DFT results

CsKAgGaF6 in F-43m was studied in WC, where its effective mass of electrons equals 0.44 m_e. The (0 1 0) facet of Pt2Mo-type VNi2 in Immm (d_slab = 5.3 Å) was studied in PW91 (remark: doubtful: it includes the strain energy of another functional's geometry), where its specific surface energy equals 3.10 J/m2. ScInGa2Al2N6 in Cm was studied in PET-OMat-S (machine-learned potential), where its aggregate shear-wave velocity V_S equals 4.008 km/s and its Debye temperature Θ_D from the average sound velocity equals 573.1 K. Within MACE-MPA-0 (machine-learned potential), the (11-20) facet of PtNiAl3 in P3m1 (d_slab = 6.2 Å) is found to have a specific surface energy of 1.38 J/m2. ordered PtGe0.5Si0.5 in Pmn21 was studied in DFT-PBE, where its formation energy from the elements equals -0.56 eV atom⁻¹. YTaO4 (yttrium tantalate) in P21 was studied in hybrid DFT (HSE06), where its calculated widest gap in the density of states around E_F equals 4.645 eV and its calculated E_LUMO − E_HOMO equals 4.645 eV. Measurements on YTaO4 (phase not stated) find an optical gap of 5.0 eV (luminescence excitation spectrum). Within PET-OMat-S (machine-learned potential), FeCo3B2 in Fmm2 is found to have a formation energy from the elements of -0.27 eV atom⁻¹. Within rev-vdW-DF2, α-germanium monosulfide is found to have a cell parameter a of 10.57 Å, a b lattice parameter of 3.684 Å, a lattice constant c of 4.279 Å, a volumetric mass density of 4.174 g/cc, an average nearest-neighbor distance of 2.460 Å and an average layer-to-layer distance of 5.284 Å. As measured, it has a = 10.44, b = 3.65, c = 4.3 Å (diffraction, on the paper's own axes) and a density of 4.2 g/cm³ (orthorhombic, B16 type). Within DFT-PBEsol, the (1 1 1) facet of AuCu3-type MgPd3 (d_slab = 4.5 Å) is found to have an E_vac − E_F of 4.75 eV. Within PET-OMat-S (machine-learned potential), a neutral Ga-on-P antisite defect (Ga_P) (site 2 of 4) in In5Ga2P7 in Cm (28-atom supercell, referenced to the pure elements) is found to have a formation energy of 1.98 eV. CuCrS2 (copper chromium disulfide) in R3m (with +3% equibiaxial strain applied parallel to (0001)) was studied in DFT (r2SCAN), where its calculated widest gap in the density of states around E_F equals 0.515 eV and its calculated E_LUMO − E_HOMO equals 0.515 eV. Experiment gives CuCrS2 (R3m) a band gap of 0.83 eV (nanostructure, UV-vis-NIR absorption). Within HSE06@PBE, the (11-20) facet of ordered Mg0.5Cd0.5S0.5Se0.5 in P3m1 (d_slab = 8.3 Å) is found to have an electron affinity (EA) of 3.64 eV.